Crystal & Symmetry & Case & Functional & Result & experimental value \\
\hline
V$_{2}$MoO$_{6}$ & P2$_{1}$/c & - & PBE+U & cell parameter a 4.591 angstrom; length of lattice vector b 4.596 angstrom; c-axis length 10.32 angstrom; conventional-cell β 115.9 ° & - \\
HfVTi$_{2}$O$_{8}$ & Cmmm & -0.8% uniaxial strain along [100] & PBEsol & cell parameter a 6.485 angstrom; length of lattice vector b 6.554 angstrom; c-axis length 5.991 angstrom; density ρ 5.910 g cm⁻³; average nearest-neighbor distance ⟨d$_{NN}$⟩ 1.940 angstrom; shortest bond length from O to its first coordination sphere 1.895 angstrom & - \\
In$_{2}$GaNAs$_{2}$ & P3m1 & - & PBE & cell parameter a 4.016 angstrom; c-axis length 10.06 angstrom; density ρ 5.473 g cm⁻³; average nearest-neighbor distance ⟨d$_{NN}$⟩ 2.396 angstrom; shortest bond length from Ga to its first coordination sphere 2.365 angstrom; d$_{max}$ from Ga to its first coordination shell 2.493 angstrom & - \\
layered lithium cobalt oxide & R-3m, no. 166 & +1% uniaxial strain along [0001] & PBE & cell parameter a 2.844 angstrom; c-axis length 14.15 angstrom; density ρ 4.920 g cm⁻³; average nearest-neighbor distance ⟨d$_{NN}$⟩ 1.980 angstrom; shortest bond length from Li to its first coordination sphere 2.117 angstrom; d$_{max}$ from Li to its first coordination shell 2.117 angstrom & unstrained LiCoO2 (R-3m): density = 5.1 g/cm³; unstrained LiCoO2 (layered rhombohedral (alpha-NaFeO2 type), R-3m): a = 2.814, c = 14.043 Å (hexagonal setting, powder XRD) \\
wurtzite GaSb & P6$_{3}$mc & -1% biaxial strain in the (0001) plane & PBEsol & cell parameter a 4.264 angstrom; c-axis length 7.125 angstrom; density ρ 5.667 g cm⁻³; average nearest-neighbor distance ⟨d$_{NN}$⟩ 2.626 angstrom; shortest bond length from Ga to its first coordination sphere 2.626 angstrom; d$_{max}$ from Ga to its first coordination shell 2.650 angstrom & unstrained GaSb (zincblende, F-43m): density = 5.614 g/cm³ \\
YScTi$_{2}$O$_{7}$ & C2 & - & PBEsol & cell parameter a 6.512 angstrom; length of lattice vector b 9.088 angstrom; c-axis length 5.183 angstrom; density ρ 3.758 g cm⁻³; average nearest-neighbor distance ⟨d$_{NN}$⟩ 1.887 angstrom; conventional-cell β 100.2 ° & - \\
Mg$_{6}$AuAg & P4/mmm & P4/mmm order with 33% unlike pairs & PBEsol & cell parameter a 4.271 angstrom; c-axis length 8.394 angstrom; density ρ 4.888 g cm⁻³; average nearest-neighbor distance ⟨d$_{NN}$⟩ 2.978 angstrom & - \\
Ti2Cr3Si & P63/mmc & - & PBE & cell parameter a 4.792 angstrom; c-axis length 8.074 angstrom & - \\
BaSi2 & P6/mmm & at 1 GPa & PBEsol & cell parameter a 4.072 angstrom; c-axis length 4.961 angstrom; density ρ 4.510 g cm⁻³; average nearest-neighbor distance ⟨d$_{NN}$⟩ 2.707 angstrom; shortest bond length from Si to its first coordination sphere 2.351 angstrom; d$_{max}$ from Si to its first coordination shell 2.351 angstrom & BaSi2 (P6/mmm) at ambient pressure: a = 4.39, c = 4.83 Å (diffraction); BaSi2 (orthorhombic BaSi2 type, Pnma) at ambient pressure: density = 3.54 g/cm³ \\
PbZnSe2 & R-3m & at 1 GPa & r2SCAN & cell parameter a 4.003 angstrom; c-axis length 20.20 angstrom; density ρ 7.649 g cm⁻³; average nearest-neighbor distance ⟨d$_{NN}$⟩ 2.785 angstrom; average distance from the Zn site to its 6 nearest neighbors 2.700 angstrom & - \\
Zr3CN & R3c & - & PBE & cell parameter a 5.707 angstrom; c-axis length 15.95 angstrom; density ρ 6.637 g cm⁻³; average nearest-neighbor distance ⟨d$_{NN}$⟩ 2.284 angstrom; shortest bond length from C to its first coordination sphere 2.303 angstrom; d$_{max}$ from C to its first coordination shell 2.335 angstrom & - \\
PbSi5Ge6 & P3m1 & +1.5% uniaxial strain along [0001] & r2SCAN & cell parameter a 3.964 angstrom; c-axis length 20.25 angstrom; density ρ 4.721 g cm⁻³; average nearest-neighbor distance ⟨d$_{NN}$⟩ 2.439 angstrom; shortest bond length from Si to its first coordination sphere 2.401 angstrom; d$_{max}$ from Si to its first coordination shell 2.443 angstrom & - \\